Simulation summary

rocksalt SrSe by G0W0 with the Bethe-Salpeter equation (from r²SCAN) (remark: estimated for the indirect exciton, with the direct one at 4.36 eV) → calculated optical gap by G0W0 and the Bethe-Salpeter equation 3.76 eV; vs lab value: band gap = 3.81 eV (single crystal, optical spectra)
Cs<sub>2</sub>Li<sub>2</sub>SnO<sub>4</sub> in P-1, No. 2 by G0W0 with the Bethe-Salpeter equation (from r²SCAN) → calculated optical gap by G0W0 and the Bethe-Salpeter equation 4.38 eV, energy of the lowest direct exciton by G0W0 and the Bethe-Salpeter equation 4.40 eV, calculated binding energy of the exciton that the optical gap counts 0.93 eV
H<sub>2</sub>SiO<sub>2</sub> in P4<sub>1</sub>2<sub>1</sub>2, No. 92 by G0W0 with the Bethe-Salpeter equation (from r²SCAN) → calculated optical gap by G0W0 and the Bethe-Salpeter equation 9.47 eV, energy of the lowest direct exciton by G0W0 and the Bethe-Salpeter equation 9.47 eV, calculated binding energy of the exciton that the optical gap counts 1.60 eV
Sr2MgP2 in Cmc21 by G0W0 with the Bethe-Salpeter equation (from r²SCAN) (remark: estimated for the indirect exciton, with the direct one at 2.36 eV) → calculated optical gap by G0W0 and the Bethe-Salpeter equation 2.19 eV
ZrTiN2Cl2 in P21/m by G0W0 with the Wannier-Mott model (from r²SCAN) (remark: with the binding by the Wannier-Mott model) → calculated optical gap by G0W0 and the Bethe-Salpeter equation 2.19 eV
Sc<sub>4</sub>(SO<sub>3</sub>)(SO<sub>4</sub>)<sub>5</sub> in P1, No. 1 by G0W0 with the Bethe-Salpeter equation (from r²SCAN) → calculated optical gap by G0W0 and the Bethe-Salpeter equation 5.63 eV, energy of the lowest direct exciton by G0W0 and the Bethe-Salpeter equation 5.64 eV, calculated binding energy of the exciton that the optical gap counts 1.65 eV
wurtzite MgSe in P63mc by G0W0 with the Wannier-Mott model (from r²SCAN) (remark: with the Wannier-Mott model standing in for that equation) → calculated optical gap by G0W0 and the Bethe-Salpeter equation 4.51 eV; vs lab value: MgSe (zinc blende, F-43m): band gap = 4.05 eV (300 K)
CsGaHP<sub>3</sub>O<sub>10</sub> in P2/c, No. 13 by G0W0 with the Bethe-Salpeter equation (from r²SCAN) → calculated optical gap by G0W0 and the Bethe-Salpeter equation 7.75 eV, energy of the lowest direct exciton by G0W0 and the Bethe-Salpeter equation 7.75 eV, calculated binding energy of the exciton that the optical gap counts 0.99 eV
LiZn2InSe4 in I-4 by G0W0 with the Wannier-Mott model (from r²SCAN) (remark: with the Wannier-Mott model standing in for that equation) → calculated optical gap by G0W0 and the Bethe-Salpeter equation 2.64 eV
Sc(SO<sub>4</sub>)Br in C2/c, No. 15 by G0W0 with the Bethe-Salpeter equation (from r²SCAN) → calculated optical gap by G0W0 and the Bethe-Salpeter equation 5.27 eV, energy of the lowest direct exciton by G0W0 and the Bethe-Salpeter equation 5.27 eV, calculated binding energy of the exciton that the optical gap counts 1.45 eV
Lu<sub>2</sub>NbO<sub>5</sub>(OH) in P-1, No. 2 by G0W0 with the Bethe-Salpeter equation (from r²SCAN) (remark: estimated for the indirect exciton, with the direct one at 4.61 eV) → calculated optical gap by G0W0 and the Bethe-Salpeter equation 4.50 eV
CsRbS in F-43m by G0W0 with the Bethe-Salpeter equation (from r²SCAN) (remark: estimated for the indirect exciton, with the direct one at 3.46 eV) → calculated optical gap by G0W0 and the Bethe-Salpeter equation 2.98 eV
YHBr<sub>2</sub> in P6<sub>3</sub>/mmc, No. 194 by G0W0 with the Bethe-Salpeter equation (from r²SCAN) → calculated optical gap by G0W0 and the Bethe-Salpeter equation 5.03 eV, energy of the lowest direct exciton by G0W0 and the Bethe-Salpeter equation 5.10 eV, calculated binding energy of the exciton that the optical gap counts 0.55 eV
ZnP<sub>2</sub>O<sub>6</sub> in C2, No. 5 by G0W0 with the Bethe-Salpeter equation (from r²SCAN) (remark: estimated for the indirect exciton, with the direct one at 7.69 eV) → calculated optical gap by G0W0 and the Bethe-Salpeter equation 7.38 eV
KCdBr<sub>3</sub> in R-3, No. 148 by G0W0 with the Bethe-Salpeter equation (from r²SCAN) → calculated optical gap by G0W0 and the Bethe-Salpeter equation 4.65 eV, energy of the lowest direct exciton by G0W0 and the Bethe-Salpeter equation 4.72 eV, calculated binding energy of the exciton that the optical gap counts 0.78 eV
NaGeCl<sub>3</sub> in R-3, No. 148 by G0W0 with the Bethe-Salpeter equation (from r²SCAN) → calculated optical gap by G0W0 and the Bethe-Salpeter equation 5.21 eV, energy of the lowest direct exciton by G0W0 and the Bethe-Salpeter equation 5.21 eV, calculated binding energy of the exciton that the optical gap counts 0.78 eV
LiHS in Ama2, No. 40 by G0W0 with the Bethe-Salpeter equation (from r²SCAN) → calculated optical gap by G0W0 and the Bethe-Salpeter equation 5.51 eV, energy of the lowest direct exciton by G0W0 and the Bethe-Salpeter equation 5.51 eV, calculated binding energy of the exciton that the optical gap counts 0.77 eV
SrZn2N2 in P-3m1 by G0W0 with the Wannier-Mott model (from r²SCAN) (remark: with the binding by the Wannier-Mott model) → calculated optical gap by G0W0 and the Bethe-Salpeter equation 1.62 eV; vs lab value: band gap = 1.6 eV (powder)
RbInBr<sub>2</sub> in Pnma, No. 62 by G0W0 with the Bethe-Salpeter equation (from r²SCAN) (remark: estimated for the indirect exciton, with the direct one at 4.33 eV) → calculated optical gap by G0W0 and the Bethe-Salpeter equation 4.02 eV
YScCl6 in R3 by G0W0 with the Bethe-Salpeter equation (from r²SCAN) (remark: estimated for the indirect exciton, with the direct one at 5.62 eV) → calculated optical gap by G0W0 and the Bethe-Salpeter equation 5.39 eV
LiLa2HO3 in Immm by G0W0 with the Bethe-Salpeter equation (from r²SCAN) (remark: estimated for the indirect exciton, with the direct one at 4.29 eV) → calculated optical gap by G0W0 and the Bethe-Salpeter equation 3.53 eV
BaCaAsH in P-6m2, No. 187 by G0W0 with the Wannier-Mott model (from r²SCAN) (remark: with the Wannier-Mott model standing in for that equation) → calculated optical gap by G0W0 and the Bethe-Salpeter equation 2.25 eV
Ba2AsBr in R-3m by G0W0 with the Bethe-Salpeter equation (from r²SCAN) → calculated optical gap by G0W0 and the Bethe-Salpeter equation 2.02 eV, energy of the lowest direct exciton by G0W0 and the Bethe-Salpeter equation 2.02 eV, calculated binding energy of the exciton that the optical gap counts 0.25 eV
Li<sub>3</sub>AuC<sub>4</sub> in C2/m, No. 12 by G0W0 with the Bethe-Salpeter equation (from r²SCAN) (remark: estimated for the indirect exciton, with the direct one at 4.21 eV) → calculated optical gap by G0W0 and the Bethe-Salpeter equation 3.72 eV